Computed values

formula & symmetry & case & functional & remark & result & measured \\
\hline
La2CuGa4Al3 & C222, orthorhombic & - & HISS & - & electronic density of states near the Fermi level (within about 0.4 eV) 0.216 states/eV per atom & - \\
Co2B (dicobalt boride) & I4/mcm, tetragonal & - & OFR2 & - & electronic density of states near the Fermi level (within about 0.4 eV) 0.897 states/eV per atom; spin polarization around the Fermi energy -51.94 %; maximum spin magnetic moment on a single atom 1.169 Bohr magnetons & ordered moment 0.76 μB (tetragonal I4/mcm, for Co, magnetization) \\
V5Ru6Si & Cmmm, orthorhombic & neutral point defect Va_V (next to 8 Ru and 6 V), simulation box of 36 atoms & DFT-LDA & - & electronic density of states near the Fermi level (within about 0.4 eV) 0.948 states/eV per atom & - \\
Cu3Sn & P63/mmc & Au substituting for Sn, 16.7% Au & HSE06 hybrid DFT & - & electronic density of states near the Fermi level (within about 0.4 eV) 0.229 states/eV per atom & - \\
La6Cu3Zn10In2Ga9 & P2, monoclinic & dopants far apart & optPBE-vdW & doubtful: the average over energy may be far from the value at the Fermi level itself, and can even change the other way & electronic density of states near the Fermi level (within about 0.4 eV) 0.411 states/eV per atom & - \\
Hf2NbMo3 & R-3m, rhombohedral & - & MS-PBEl & - & electronic density of states near the Fermi level (within about 0.4 eV) 0.710 states/eV per atom & - \\
CaPdPtGe2 & I-4m2, tetragonal & point defect Au_Pd, sublattice concentration 1/5 & r2SCAN+rVV10 & - & electronic density of states near the Fermi level (within about 0.4 eV) 0.450 states/eV per atom & - \\
SrPtAu11 & P-1, triclinic & neutral point defect Vac_Au (site 7 of 7), simulation box of 26 atoms & r2SCAN meta-GGA & - & electronic density of states near the Fermi level (within about 0.4 eV) 0.268 states/eV per atom & - \\
V15Ru & Pm-3m, cubic & neutral point defect Va_V (site 2 of 4), simulation box of 32 atoms & vdW-DF2 & - & electronic density of states near the Fermi level (within about 0.4 eV) 1.409 states/eV per atom & - \\
V4InC2As & P-6m2, hexagonal & point defect Cr_V (site 2 of 2), sublattice concentration 1/16 & SOGGA & - & electronic density of states near the Fermi level (within about 0.4 eV) 0.631 states/eV per atom & - \\
CrFe4Rh & F-43m, cubic & neutral point defect Fe_Rh, simulation box of 24 atoms & r2SCAN meta-GGA & - & electronic density of states near the Fermi level (within about 0.4 eV) 0.811 states/eV per atom; spin polarization around the Fermi energy 30.63 %; M_tot per cell 60.16 Bohr magnetons; maximum spin magnetic moment on a single atom 3.130 Bohr magnetons & - \\
Ni5Cu2 & C2/m & - & v2-sregTM & - & electronic density of states near the Fermi level (within about 0.4 eV) 1.120 states/eV per atom; spin polarization around the Fermi energy -59.67 %; maximum spin magnetic moment on a single atom 0.609 Bohr magnetons & - \\